DFT results

We ran r2SCAN on PdTeSe [P213] and found that its calculated band gap is 0.00 eV. We ran LDA on the (110) ZnTe surface (13.1 Å thin film) and found that its ionization energy is 5.30 eV. In experiments on it, the ionisation energy is 5.76 eV ((110) face). When the (100) orthorhombic Ga2AsCl surface [#31] (7.9 Å thin film) is calculated with r2SCAN+D3(BJ) (remark: doubtful: it includes the strain energy of another functional's geometry), the surface energy is 0.26 J/m². We ran r2SCAN on Zr at the Hf position (Zr_Hf) in rhombohedral HfTi4N5 [#166] (1 of 4 replaced) and found that its lattice constant a is 3.046 Å, its lattice constant c is 37.13 Å, its mean distance from the doped site to its 6 nearest neighbours is 2.236 Å and its change in volume per atom is 0.158 %. When a free-standing 2D crystal of monoclinic TiSnS4 [#10] (2L) is calculated with LDA (remark: doubtful), the density of states within about 0.2 eV of the Fermi level is 0.210 states/eV per atom. We ran PBE on the (10-10) wurtzite GaAs surface [#186] (13.9 Å thin film) and found that its ionization energy is 4.84 eV. In experiments on GaAs (F-43m), the ionisation energy is 5.56 eV. We ran PET-OMat-S (machine-learned potential) on In2AlP3 [P3m1] and found that its volume is 24.5 Å³ per atom. When the (11-20) surface of Cd2Zn3S3Se2 [R3m] (7.9 Å film) is calculated with LAK (remark: doubtful: it includes the strain energy of another functional's geometry), the surface energy is 0.42 J/m². When a neutral O vacancy in rutile GeO2 [P42/mnm] (48-atom cell, Ge-rich) is calculated with PET-OMat-S (machine-learned potential), the formation energy is 1.98 eV. When the (110) GaSb surface (8.6 Å thin film) is calculated with PBE, the ionization energy is 4.38 eV. Measurements on the (110) surface of GaSb (F-43m) find an ionisation energy of 4.76 eV (single crystal, (110) face, photoelectric threshold). We ran PBE0@PBE on BiSbI6 [P312] and found that its calculated smallest direct gap is 3.055 eV. When a neutral Os-on-Al antisite (site 5 of 7) in Al13Os4 [P-1] (34-atom cell) is calculated with r2SCAN, the density of states within about 0.4 eV of the Fermi level is 0.223 states/eV per atom.